DFT results

hexagonal ordered W0.5Mo0.5SSe (P-6m2), niobium replacing molybdenum (NbMo), substituted fraction x = 1/4 by DFT-LDA → computed largest energy gap near the Fermi level 0.586 eV, computed HOMO-LUMO energy gap ΔE_HL 0.000 eV; vs observed: W0.5Mo0.5SSe (alloy, P63/mmc): optical gap 1.74 eV (nanostructure, UV-Vis absorbance)
monoclinic ordered Ga0.4Al0.6P0.4As0.6 (Cm), neutral vacancy on the arsenic sublattice (VAs) (site 2 of 3), periodic cell with 30 atoms by DFT-LDA (remark: doubtful: the moment doesn't fit the electron count, so bands are partly filled on this k-mesh) → computed largest energy gap near the Fermi level 0.772 eV, computed HOMO-LUMO energy gap ΔE_HL 0.000 eV
rhombohedral ordered In1.5Al0.5O3 (R3), zinc replacing aluminum (ZnAl), substituted fraction x = 1/4 by SCAN → computed largest energy gap near the Fermi level 1.773 eV, computed HOMO-LUMO energy gap ΔE_HL 0.000 eV
GeBiSb3Te7 (P3m1), neutral Ge-on-Te antisite (site 6 of 7), 36-atom cell by rev-vdW-DF2 → computed largest energy gap near the Fermi level 0.230 eV, computed HOMO-LUMO energy gap ΔE_HL 0.000 eV
monoclinic GeSi2N4 (Pm), carbon replacing nitrogen (CN) (site 4 of 8), 12.5% C substitution by DFT (PBEsol) → computed largest energy gap near the Fermi level 2.152 eV, computed HOMO-LUMO energy gap ΔE_HL 0.050 eV
trigonal ordered Ge1.5Si1.5N4 (P31c) by HSE06@PBE → computed largest energy gap near the Fermi level 4.838 eV, computed HOMO-LUMO energy gap ΔE_HL 4.838 eV
zinc-blende indium mononitride, neutral vacancy on the nitrogen sublattice (VN), periodic cell with 32 atoms by DFT (PBEsol) → computed largest energy gap near the Fermi level 0.940 eV, computed HOMO-LUMO energy gap ΔE_HL 0.000 eV; vs observed: undoped InN (zincblende, F-43m): band gap 0.61 eV (direct)
Ga2SeS (P-6m2) by PBE+D3(BJ) → computed largest energy gap near the Fermi level 1.042 eV, computed HOMO-LUMO energy gap ΔE_HL 1.042 eV
monoclinic ordered YTa0.5Nb0.5O4 (C2), scandium replacing yttrium (ScY) (site 1 of 2), substituted fraction x = 1/4 by DFT (PBEsol) → computed largest energy gap near the Fermi level 3.495 eV, computed HOMO-LUMO energy gap ΔE_HL 3.495 eV
trigonal ordered Sn0.5Si0.5C (P3m1) by PBEsol0 → computed largest energy gap near the Fermi level 2.184 eV, computed HOMO-LUMO energy gap ΔE_HL 2.184 eV
trigonal Sn3S5Se (P3m1) by HSE06 hybrid DFT → computed largest energy gap near the Fermi level 1.500 eV, computed HOMO-LUMO energy gap ΔE_HL 1.500 eV
hexagonal WSeTe (P63mc) by rVV10 → computed largest energy gap near the Fermi level 0.773 eV, computed HOMO-LUMO energy gap ΔE_HL 0.773 eV
rhombohedral ordered In0.5Ga0.5N (R3m), neutral oxygen interstitial defect (O_i), periodic cell with 28 atoms by HSE06@PBE → computed largest energy gap near the Fermi level 1.497 eV, computed HOMO-LUMO energy gap ΔE_HL 1.497 eV; vs observed: In0.5Ga0.5N (alloy, wurtzite, P63mc): band gap 1.75 eV (film, 295 K, optical absorption)
coesite (SiO2) (C2/c) by DFT (PBEsol) → computed largest energy gap near the Fermi level 5.563 eV, computed HOMO-LUMO energy gap ΔE_HL 5.563 eV; vs observed: SiO2 (amorphous, fused silica): band gap 9.0 eV (298 K)
trigonal gallium indium nitride (Ga2InN3) (P-3m1), cadmium replacing indium (CdIn), substituted fraction x = 1/4 by rSCAN → computed largest energy gap near the Fermi level 0.465 eV, computed HOMO-LUMO energy gap ΔE_HL 0.000 eV
rhombohedral ordered NaTa0.5Nb0.5O3 (R3), nitrogen replacing oxygen (NO) (site 1 of 2), substituted fraction x = 1/18 by r2SCAN meta-GGA → computed largest energy gap near the Fermi level 1.100 eV, computed HOMO-LUMO energy gap ΔE_HL 0.356 eV